First-principles data

Compound	Space group	Method	Remark	Result	observed
YPt2GaAl	No. 119	DFT (r2SCAN)	-	principal EFG component Vzz at the Al site -1.06 ×10²¹ V/m²; EFG asymmetry (Al) 0.00; abs(CQ) for Al 3.76 MHz; highest zero-field quadrupole resonance frequency of the Al nuclei 1.13 MHz	-
CsRb2OsCl8	No. 10	r2SCAN+rVV10	-	net magnetization 0.00 Bohr magnetons per atom	-
PrMgGa	No. 189	DFT (r2SCAN)	metallic, and in good metals electrons carry most of the heat	Pugh's ductility index (B/G) 1.38; longitudinal sound velocity 4.64 km s⁻¹; transverse wave speed cT 2.81 km s⁻¹; Debye-averaged speed of sound 3.11 km s⁻¹; T_Debye 318 K; minimal lattice thermal conductivity (k_min) 0.67 W m-1 K-1	-
NiIr2O6	No. 150	r2SCAN+U	-	electron occupation of the 3d subshell per nickel atom 8.1; centre of gravity of the occupied Ni 3d states with respect to the Fermi energy -3.57 eV; electron occupation of the 5d subshell per iridium atom 6.5; centre of gravity of the occupied Ir 5d states with respect to the Fermi energy -4.18 eV; electron occupation of the 2p subshell per oxygen atom 4.9; centre of gravity of the occupied O 2p states with respect to the Fermi energy -4.66 eV	-
Y2MgCu2	No. 65	DFT (r2SCAN)	-	cell volume per atom 21.9 Å3/atom	Y2MgCu2 (P4/mbm): volume = 21.76 Å³/atom (diffraction)
C8H6AgN3	P21/c	r2SCAN+rVV10	-	Pugh's ductility index (B/G) 2.43; longitudinal sound velocity 3.64 km s⁻¹; transverse wave speed cT 1.88 km s⁻¹; Debye-averaged speed of sound 2.10 km s⁻¹; T_Debye 291 K; minimal lattice thermal conductivity (k_min) 0.89 W m-1 K-1	-
C12H22Br2MgN10O6	No. 2	r2SCAN+rVV10	-	principal EFG component Vzz at the Mg site -0.52 ×10²¹ V/m²; EFG asymmetry (Mg) 0.65; abs(CQ) for Mg 2.48 MHz; highest zero-field quadrupole resonance frequency of the Mg nuclei 0.695 MHz; principal EFG component Vzz at the Br site -5.02 ×10²¹ V/m²; EFG asymmetry (Br) 0.71	-
Ni2PtCu	No. 139	DFT (r2SCAN)	-	interband contribution to ε2 at 3 eV 12; interband contribution to ε2 at 5 eV 4.8	-
Y2Sc3S4	P-3m1	DFT (r2SCAN)	-	rigidity modulus 49.0 GPa; modulus of elasticity in tension 125 GPa; ν 0.27; density 3.99 g/cm^3; B 90.7 GPa; elastic anisotropy index Aᵁ 1.1	-
Y2RhIrAl4	No. 38	DFT (r2SCAN)	-	electronic density of states at the Fermi level N(EF) 0.61 per eV per atom	-
K3Np2ZrS6	No. 12	r2SCAN+rVV10	-	principal EFG component Vzz at the Zr site 1.70 ×10²¹ V/m²; EFG asymmetry (Zr) 0.59; abs(CQ) for Zr 7.25 MHz; highest zero-field quadrupole resonance frequency of the Zr nuclei 2.05 MHz	-
SrGaIrO5	No. 15	DFT (r2SCAN)	-	electron density-of-states effective mass 12 m_0; Nc at 300 K 9.9e+20 per cm³; energy difference from the first conduction band to the next with the same spin 0.00 eV; effective mass (holes) 2.2 m_0; m*_DOS,h 8.4 m_0; NV (300 K) 6.1e+20 per cm³	-
Hf3Al3N	No. 227	DFT (r2SCAN)	-	C11 294 GPa; C12 82.6 GPa; C44 97.3 GPa	-
La3Mg4Pt4	No. 71	DFT (r2SCAN)	-	cell volume per atom 22.5 Å3/atom	-
Tl3Se2S	No. 71	r2SCAN+rVV10	-	unscreened plasma energy of the conduction electrons 5.32 eV; minimum unscreened ħω_p over polarizations 3.81 eV; lowest volume plasmon energy Ep 1.64 eV; transparency window width above the plasmon energy 0.00 eV; opaque-surface solar absorptance α_sol 43 %; T_lum (film thickness 10 nm) 24 %	-
KBiCu2F8	No. 97	DFT (r2SCAN)	-	rigidity modulus 21.5 GPa; modulus of elasticity in tension 57.9 GPa; ν 0.35; density 5.15 g/cm^3; B 61.3 GPa; elastic anisotropy index Aᵁ 0.57	-
Y3Pd7Ge2	No. 139	DFT (r2SCAN)	-	electron occupation of the 4p subshell per germanium atom 3.0; centre of gravity of the occupied Ge 4p states with respect to the Fermi energy -3.58 eV	-
Ca3Pd8Pt	R-3m	DFT (r2SCAN)	-	first-neighbor distance r(Pd–Pd) 2.65 Å; closest Pd–Pt contact distance 2.68 Å; closest Ca–Pd contact distance 3.06 Å	-
YScZn2	No. 123	DFT (r2SCAN)	-	product of resistivity and electron mean free path along the least favourable axis 24.3 ×10⁻¹⁶ Ω m²	-
Mg5Au4Al4	No. 87	DFT (r2SCAN)	-	cell volume per atom 18.4 Å3/atom	-
Sr2Rh4Sn3	No. 64	DFT (r2SCAN)	-	Drude plasma frequency 2.53 eV; root-mean-square Fermi velocity 3.47 ×10⁵ m/s; electrical resistivity times electron MFP 28.3 ×10⁻¹⁶ Ω m²; ħω_p,min 2.41 eV; maximum plasma frequency 2.61 eV; product of resistivity and electron mean free path along the most favourable axis 27.1 ×10⁻¹⁶ Ω m²	-
Hf9Re4Fe	No. 194	DFT (r2SCAN)	-	principal EFG component Vzz at the Fe site 9.81 ×10²¹ V/m²; EFG asymmetry (Fe) 0.00	-
Nd3Os4Ge13	No. 223	DFT (r2SCAN)	-	electron occupation of the 4p subshell per germanium atom 2.6; centre of gravity of the occupied Ge 4p states with respect to the Fermi energy -3.39 eV	-
RbTlMgF6	Imma	r2SCAN with spin–orbit coupling	-	magnitude of the valence-band spin splitting 0.00 meV; valence-band spin-splitting coefficient α 0.00 eV Å; energy separation of the spin-split conduction bands 0.00 meV; conduction-band spin-splitting coefficient α 0.00 eV Å	-